First-principles data

Q: What does HSE06 give for Mg3H4O (P3m1)?
A: The calculated band-gap energy is 5.34 eV.

Task: estimate the r2SCAN result for Y4GaS3 (Pm-3m).
Answer: calculated band-gap energy 0.00 eV

Q: What does HSE06 give for alpha-MgH2 (P42/mnm)?
A: The calculated band-gap energy is 4.84 eV.

Task: estimate the an optimally tuned hybrid with r²SCAN's spin-orbit coupling result for Cs5Ta2Nb3O10F10 (Pc).
Answer: calculated band-gap energy 4.91 eV

Q: What does HSE06 give for ordered W0.5Mo0.5Se2 (P-6m2)?
A: The calculated band-gap energy is 1.38 eV.
As measured, W0.5Mo0.5Se2 (monolayer, P63/mmc) has an optical gap of 1.57 eV (monolayer, 300 K, photoluminescence).

Q: What does G0W0 with spin-orbit coupling give for ordered W0.5Mo0.5SeS (P-6m2)?
A: The calculated band-gap energy is 1.22 eV.
Experiment gives W0.5Mo0.5SeS (alloy, P63/mmc) an optical gap of 1.74 eV (nanostructure, UV-Vis absorbance).

Q: What does r²SCAN+rVV10 give for Ag2ZnSnTeS3 (Cm)?
A: The calculated band-gap energy is 0.32 eV.

Q: What does HSE06 give for GGG (Gd3Ga5O12)?
A: The calculated band-gap energy is 5.17 eV.
As measured, it has a band gap of 5.66 eV (single crystal, spectroscopic ellipsometry and transmittance).

Q: What does HSE06 give for MgCN2 (R-3m)?
A: The calculated band-gap energy is 5.08 eV.

Task: estimate the HSE06 result for NaInSb2 (P2_1).
Answer: calculated band-gap energy 0.96 eV

Q: What does r²SCAN+rVV10 give for Sr2Pr2As3Br (R-3m) (remark: 4f levels left out)?
A: The calculated band-gap energy is 0.25 eV.

Task: estimate the HSEsol result for LaMg3Sb3 (P6_3/mmc).
Answer: calculated band-gap energy 0.81 eV

Q: What does HSE06 give for Sc6WO12 (R-3)?
A: The calculated band-gap energy is 4.49 eV.

Task: estimate the DD-r²SCANH with spin-orbit coupling result for ordered Ga0.5Al0.5F3 (R32).
Answer: calculated band-gap energy 12.84 eV

Task: estimate the HSE06 result for AgCuAl2Te4 (I-42m).
Answer: calculated band-gap energy 1.49 eV

Task: estimate the HSE06 result for KAg3Sn4Ge3Si3As12 (R3).
Answer: calculated band-gap energy 0.51 eV

Task: estimate the HSE06 result for LiBaYCd3Sb4 (P21/m).
Answer: calculated band-gap energy 0.52 eV

Task: estimate the r2SCAN result for SrY5P2S4 (P63/mmc).
Answer: calculated band-gap energy 0.00 eV

Task: estimate the r²SCAN+rVV10 result for CsNaSb (C2/m).
Answer: calculated band-gap energy 0.07 eV

Task: estimate the HSE06 result for CaGdTiTaO7 (Imma).
Answer: calculated band-gap energy 4.57 eV

Task: estimate the HSE06 result for YAlTeO6 (P312).
Answer: calculated band-gap energy 5.50 eV

Task: estimate the r2SCAN result for WIr2B6 (Cmcm).
Answer: calculated band-gap energy 0.00 eV

Task: estimate the r2SCAN result for KCr7O12 (R-3).
Answer: calculated band-gap energy 0.00 eV

Task: estimate the HSE06 result for Ba4P6N12S (I-43m).
Answer: calculated band-gap energy 4.75 eV

Task: estimate the optB86b-vdW result for Tl2In (I4/mmm).
Answer: calculated band-gap energy 0.00 eV

Q: What does HSE06 give for Cs4Fe3AuAl3H18 (R3)?
A: The calculated band-gap energy is 2.36 eV.

Q: What does HSE06 give for Lu3HfV3OsB16 (Pm)?
A: The calculated band-gap energy is 0.00 eV.

Task: estimate the HSE06 result for ordered In0.2Al0.8P (I-4).
Answer: calculated band-gap energy 2.35 eV

Task: estimate the r2SCAN result for Zn5O4F2 (Amm2).
Answer: calculated band-gap energy 1.56 eV

Q: What does r2SCAN give for Ba7Ru2O12 (P2_12_12)?
A: The calculated band-gap energy is 1.53 eV.

Q: What does HSE06 give for Sr3CaSc3In4GaO16 (Pm)?
A: The calculated band-gap energy is 4.50 eV.

Q: What does HSE06+D3 give for ordered Mg0.5Cd0.5S (R3m)?
A: The calculated band-gap energy is 2.71 eV.